{"formula": "SrYAuSe3", "sg": "P2_1/m", "xc": "HSE12", "calculated lowest direct bandgap [eV]": 1.482}
{"formula": "RbIn4I5", "case": "slab model of the (100) surface, roughly 11 Å in thickness, a {310} face of the cubic parent, outermost indium substituted with lithium", "xc": "HSE06", "calculated lowest direct bandgap [eV]": 2.608}
{"formula": "Bi3SbS6", "case": "slab model of the (110) surface, ≈8-Å-thick layer with the outermost S substituted by Se, indices in the ordered crystal's lattice basis", "xc": "HSEsol", "calculated lowest direct bandgap [eV]": 1.142}
{"formula": "Na4InBr5(001) surface", "sg": "I4/m", "case": "12.2-Å-thick slab", "xc": "HSE06", "calculated lowest direct bandgap [eV]": 4.155}
{"formula": "MgB4 (magnesium tetraboride)", "sg": "Pnma", "xc": "HSE06", "calculated lowest direct bandgap [eV]": 1.149}
{"formula": "In3Ga2As4Sb", "sg": "Cm", "xc": "HSE06", "calculated lowest direct bandgap [eV]": 0.481}
{"formula": "B5P2AsSb2(11-20) surface", "sg": "R3m", "case": "3.4-Å-thick slab", "xc": "HSE06", "calculated lowest direct bandgap [eV]": 2.071}
{"formula": "AlZrTaO6(100) surface", "sg": "P4_2nm", "case": "9.3-Å-thick slab", "xc": "r2SCAN+D3(BJ)-ATM", "calculated lowest direct bandgap [eV]": 3.632}
{"formula": "CsO4Br(001) surface", "sg": "I4_1/amd", "case": "7.4-Å-thick slab", "xc": "HSE12s", "calculated lowest direct bandgap [eV]": 6.483}
{"formula": "alpha-rubidium telluride", "xc": "optB88-vdW", "calculated lowest direct bandgap [eV]": 1.629}
{"formula": "Mg3HfTi2N6(010) surface", "sg": "C2/m", "case": "9.2-Å-thick slab", "xc": "HSE06", "calculated lowest direct bandgap [eV]": 2.283}
{"formula": "RbKSe5", "sg": "Cm", "case": "(010) surface, 12.6 Å film", "xc": "LDA", "calculated lowest direct bandgap [eV]": 0.807}
{"formula": "KPb2C2O6F", "sg": "P6_3/mmc", "case": "nanosheet, 1L nanosheet", "expt.": "bulk KPb2C2O6F (P63/mmc): band gap = 3.9 eV (UV-vis absorption edge)", "xc": "r2SCAN+D3(BJ)", "calculated lowest direct bandgap [eV]": 3.728}
{"formula": "wurtsalt ZnZrN2(11-20) surface", "case": "4.9-Å-thick slab", "xc": "HSE06", "calculated lowest direct bandgap [eV]": 2.874}
{"formula": "ScInAl2N4(11-20) surface", "sg": "P3m1", "case": "5.0-Å-thick slab", "xc": "HSEsol", "calculated lowest direct bandgap [eV]": 2.028}
{"formula": "In4AlP2Sb3(010) surface", "sg": "Cm", "case": "8.7-Å-thick slab", "xc": "HISS", "calculated lowest direct bandgap [eV]": 1.751}
{"formula": "ordered In0.4Al0.6Sb(100) surface", "sg": "Imm2", "case": "8.9-Å-thick slab", "xc": "PBEsol", "calculated lowest direct bandgap [eV]": 0.795}
{"formula": "Sc2InN3", "sg": "Cmcm", "xc": "HSE06", "calculated lowest direct bandgap [eV]": 2.045}
{"formula": "Mg2HgZn2Se5", "sg": "R3m", "case": "(11-20) surface, 6.2 Å film", "xc": "HSE03", "calculated lowest direct bandgap [eV]": 2.437}
{"formula": "Rb2YScS4(11-20) surface", "sg": "P-3m1", "case": "7.8-Å-thick slab", "xc": "LDA", "calculated lowest direct bandgap [eV]": 2.073}
{"formula": "GaBiTe2", "sg": "R-3m", "xc": "MS2", "calculated lowest direct bandgap [eV]": 0.198}
{"formula": "TlHClBr", "sg": "Cm", "xc": "r²SCAN", "calculated lowest direct bandgap [eV]": 4.224}
{"formula": "PbSn2Te3", "sg": "Immm", "case": "(010) surface, 9.5 Å film", "xc": "PBEsol", "calculated lowest direct bandgap [eV]": 0.389}
{"formula": "PtSe2 (platinum diselenide)", "sg": "R-3m", "case": "nanosheet, 1L nanosheet", "xc": "HSE06+D3", "calculated lowest direct bandgap [eV]": 2.279}
{"formula": "SrTeO4", "case": "(100) film, about 8 Å thick, with S for the outermost O", "xc": "HSE06", "calculated lowest direct bandgap [eV]": 0.263}
{"formula": "SrHOI", "sg": "Pnma", "xc": "HSE12+SOC", "calculated lowest direct bandgap [eV]": 4.988}
{"formula": "CsSrBr3 (cesium strontium bromide)", "sg": "R-3", "case": "(10-11)-oriented surface, 13.4-Å-thick slab", "xc": "PBEsol", "calculated lowest direct bandgap [eV]": 4.137}
{"formula": "β-strontium cyanamide(11-20) surface", "sg": "R-3m", "case": "7.9-Å-thick slab", "xc": "HSE06", "calculated lowest direct bandgap [eV]": 3.774}
{"formula": "ScAgTe2(11-20) surface", "sg": "P-3m1", "case": "10.4-Å-thick slab", "xc": "HSE06", "calculated lowest direct bandgap [eV]": 1.467}
{"formula": "In2TeSe", "sg": "Cm", "case": "sheet, 4 layers", "xc": "rVV10", "calculated lowest direct bandgap [eV]": 0.866}
{"formula": "ordered Mg0.5Hg0.5S(010) surface", "sg": "Cm", "case": "9.4-Å-thick slab", "xc": "WC", "remark": "doubtful: the cell's symmetry or starting geometry may have kept it from a lower structure", "calculated lowest direct bandgap [eV]": 1.622}
{"formula": "NaHgF3", "sg": "R3c", "xc": "MS0", "calculated lowest direct bandgap [eV]": 1.700}